Calculated properties

Formula; Case; Method; Cell volume per atom [Å³/atom]; experiment
rocksaline MgMoN₂; +2% [0001] uniaxial strain; HSE; 10; unstrained MgMoN2 (P63/mmc): volume = 9.68 Å³/atom (298 K, diffraction)